At the DFT-r2SCAN level, beta-Ti3Au (space group Pm-3n) shows a formation enthalpy of -0.39 eV per atom.
According to DFT-r2SCAN, Ta2FeB2 (space group P4/mbm) has a maximum on-site magnetic moment of 2.19 μ_B, a magnetization of 0.00 T, an absolute DOS spin polarization at E_F of 0.00 % and a ferromagnetic stabilization energy relative to the lowest competing magnetic order of -50 meV per magnetic atom.
At the TASK level, Zn2GeS4 (space group Pmn2_1) shows a calculated TASK band gap indirectness (E_dir − E_g) of 0.19 eV.
According to r2SCAN+rVV10, trigonal Se (space group P3121) has a theoretical density of 4.88 g/cm^3, a formation energy ΔE_cp relative to the most competing phases of 0 meV/atom and a cohesive energy of 2.70 eV per atom. When Se (P3121) is measured, the density is 4810 kg/m³, or 4.81 g/cm³ (grey) and the cohesive energy is 227.1 kJ/mol (enthalpy of atomisation).
According to DFT-r2SCAN, the (201) Ti6PtIn surface (space group Pm-3) has an E_surf of 1.99 J m⁻².
At the DFT-r2SCAN level, YCo2Si (space group Cmcm) shows a shear modulus of 72 GPa and an E-modulus of 183 GPa.
According to DFT-r2SCAN, MgHgTe2 (space group I-42d) has a total magnetic moment per atom of 0.00 μB/atom.
According to r2SCAN+rVV10, Hg3Ga2Se6 (space group R3) has a bulk modulus B of 37 GPa.
At the DD-r2SCANH with spin-orbit coupling level, Sr2CdTeO6 (space group P2_1/c) shows a calculated energy band gap of 4.82 eV. Measurements on it find a band gap of 3.8 eV (powder, diffuse reflectance).
At the r2SCANh level, MgMoN2 (space group P6_3/mmc) shows a calculated minimum direct band gap of 2.35 eV, a theoretical density of 6.44 g/cm^3 and a formation energy ΔE_cp relative to the most competing phases of -228 meV/atom.
At the G₀W₀@r2SCAN, before the exciton level, perovskite yttrium scandate shows a calculated G₀W₀ quasiparticle gap (excitonic effects neglected) of 7.12 eV.
According to DFT-r2SCAN, the (311) surface of Fe3Co (space group P4/mmm) has an E_surf of 2.81 J m⁻².
According to DFT-r2SCAN, BaBOF3 (space group P2_1/c) has a shear modulus of 32 GPa and an E-modulus of 79 GPa.
At the DFT-r2SCAN level, Ti4TaC4 (space group C2/m) shows a bulk modulus B of 222 GPa.
According to r2SCAN+U+rVV10, ScVO3 (space group Ibca) (remark: the magnetic order is undecided) has a maximum on-site magnetic moment of 1.55 μ_B, a magnetization of 0.42 T and a ferromagnetic stabilization energy relative to the lowest competing magnetic order of 0.0 meV per magnetic atom.
According to DFT-r2SCAN, Co2MnSi (space group Imm2) has a total magnetic moment per atom of 1.52 μB/atom. Experimentally, Co2MnSi (Fm-3m) has a saturation moment per atom of 1.225 μB.